DFT results

With r2SCAN, at 300 K with vibrations, we obtain for Mg2B2O5 (P-1) a phonon-corrected volume V at 300 K from the r2SCAN meta-GGA of 9.62 Å3/atom. Measurements on Mg2B2O5 (P-1) find a volume of 9.57 Å³/atom (diffraction).